Simulation summary

Crystal, Symmetry, System, Theory, Remark, Result, experiment
MgGe2TeO6, "Fm-3m, no. 225", -, r2SCAN meta-GGA, without LO-TO splitting, highest zone-center phonon frequency 849 cm-1, -
TaTe4, P4/mcc, -, MACE-MPA-0 (machine-learned potential), -, shear modulus (Hill average) 24.36 GPa; Young's modulus (Hill average) 60.39 GPa; elastic constant C11 84.33 GPa; elastic constant C12 29.85 GPa; elastic constant C13 14.31 GPa; elastic constant C33 67.77 GPa, -
In3Te2S, "I4/mmm, no. 139", -, MACE-MPA-0 (machine-learned potential), -, elastic constant C44 10.49 GPa; Poisson's ratio (Hill average) 0.325; longitudinal speed of sound in a polycrystal 3.039 km/s; transverse speed of sound in a polycrystal 1.548 km/s; elastic Debye temperature 168.0 K, -
ordered Cd0.5Zn0.5O, "R3m, no. 160", under 8 GPa pressure, DFT-LDA, -, calculated band gap 0.0 eV, -
ordered Ge0.5Si0.5C, "P-4m2, no. 115", -, GGA-PBE, without LO-TO splitting, highest zone-center phonon frequency 762 cm-1, -
LiFeP, "P4/nmm, no. 129", "+3% [001] uniaxial strain, lateral dimensions fixed", PET-MAD-S 1.6 (machine-learned potential), without LO-TO splitting, highest zone-center phonon frequency 402 cm-1, -
ordered Si0.5Ge0.5, "Pmma, no. 51", "(010) biaxial strain, ε = -3%", rSCAN, -, volume 20 Å³/atom, -
ordered Mg0.5Cd0.5Te, "I-42d, no. 122", -, MACE-MPA-0 (machine-learned potential), -, bulk modulus 33 GPa, -
CsPbI3, "P4/mbm, no. 127", with the lattice vectors of CsSnI3, GGA-PBEsol, -, calculated band gap 1.3 eV, -
ZnPbPSb, "Pmm2, no. 25", -, GGA-PBE, without LO-TO splitting, highest zone-center phonon frequency 262 cm-1, -
SrBaRu2O6, "Fm-3m, no. 225", under 4 GPa pressure, GGA-PBE, -, density of states within about 0.2 eV of the Fermi level 0.495 states/eV per atom; spin polarisation near the Fermi level 3.67 %; largest spin moment on one atom 1.157 μB, -
BaPbHfZrO6, "Pmmm, no. 47", -, PBE0, -, calculated band gap 5.4 eV, -
fluorite TiO2, Fm-3m, -, rigid-ion Morse (force field), -, energy relative to the Pbcn structure 584.3 meV/atom, -
AlB2-type TiB2, -, -, r2SCAN meta-GGA, -, density of states within about 0.2 eV of the Fermi level 0.130 states/eV per atom, -
ordered Sn0.5Ge0.1Si0.4, "Imm2, no. 44", -, DFT-LDA, -, shear modulus (Hill average) 38.91 GPa; Young's modulus (Hill average) 96.83 GPa; Poisson's ratio (Hill average) 0.244; Vickers hardness (empirical estimate) 5.876 GPa; longitudinal speed of sound in a polycrystal 4.858 km/s, -
SrHfO3, "Cmcm, no. 63", "ε_[100] = +1%, uniaxial", GGA-PBE, -, calculated band gap 4.0 eV, "unstrained SrHfO3 (cubic perovskite, Pm-3m): band gap 6.1 eV"
ordered Cd0.5Hg0.5S, "P-4m2, no. 115", -, GGA-PBE, -, formation energy -0.5 eV/atom, -
SnGeS2, P21/m, -, DFT-LDA, doubtful, mean electron effective mass 0.23 m_e, -
TeSe, "I4/mmm, no. 139", -, PET-MAD-S 1.6 (machine-learned potential), -, energy relative to the P4/mmm order -25.17 meV/atom, -
ordered Sc0.5Al0.5N, "P-3m1, no. 164", -, WC, -, calculated smallest direct gap 1.312 eV, -
AuBS2, "I-42d, no. 122", -, MACE-MPA-0 (machine-learned potential), without LO-TO splitting, highest zone-center phonon frequency 471 cm-1, -
Y2InGaO6, "P-6m2, no. 187", "(10-10) biaxial strain, ε = -1%", GGA-PBEsol, -, lattice constant c 11.69 Å; density 5.832 g/cm³; mean distance to the nearest neighbour 2.050 Å; shortest distance from In to its first shell of neighbours 2.073 Å; longest distance from In to its first shell of neighbours 2.109 Å; strain normal to the (10-10) plane 1.052 %, -
GeSb2SeTe3, -, "two-dimensional structure, +2.4% in-plane uniaxial strain perpendicular to the shortest lattice vector", GGA-PBEsol, -, calculated smallest direct gap 0.629 eV, -
In6WO12, "R-3, no. 148", "ε_[11-20] = -1%, uniaxial", r2SCAN meta-GGA, -, volume 12 Å³/atom, unstrained In6WO12 (R-3): volume 12.19 Å³/atom (diffraction)
Sb2SeTe2, -, two-dimensional structure, GGA-PBE, doubtful, ionization energy 5.0 eV, -
rock-salt SnS, -, -, GGA-PBEsol, doubtful, shear modulus (Hill average) 31.50 GPa; Young's modulus (Hill average) 81.54 GPa; elastic constant C11 159.0 GPa; elastic constant C12 19.68 GPa; elastic constant C44 17.31 GPa; Poisson's ratio (Hill average) 0.294, "SnS (Pnma): shear modulus 23.1 GPa (at room temperature, from the speeds of sound, on a sintered polycrystal), Young's modulus 39.6 GPa (ultrasonic pulse echo), Poisson's ratio 0.37 (ultrasonic pulse echo)"
ordered W0.5Mo0.5, "Cmmm, no. 65", -, PET-MAD-S 1.6 (machine-learned potential), without LO-TO splitting, highest zone-center phonon frequency 217 cm-1, -
zinc-blende GaSb, F-43m, -, GGA-PBEsol, without LO-TO splitting, highest zone-center phonon frequency 220 cm-1, "highest zone-centre phonon 226 cm⁻¹ (by Raman scattering, on a bulk sample)"
Zn5S2Te3, R3m, -0.75% uniaxial strain along [1-100], GGA-PBEsol, -, lattice constant a 4.078 Å; lattice constant c 50.25 Å; density 5.300 g/cm³; mean distance to the nearest neighbour 2.438 Å; shortest distance from Zn to its first shell of neighbours 2.311 Å; longest distance from Zn to its first shell of neighbours 2.625 Å, -
Y2Sc3N5, "C2/m, no. 12", "+1.6% [100] uniaxial strain, lateral dimensions fixed", GGA-PBE, -, calculated band gap 0.0 eV, -
α-Ti, P63/mmc, -, LAK, -, volume 18 Å³/atom, volume 17.64 Å³/atom (diffraction)
ScCd2, I41/amd, -, PET-OMat-S (machine-learned potential), -, volume 22 Å³/atom, -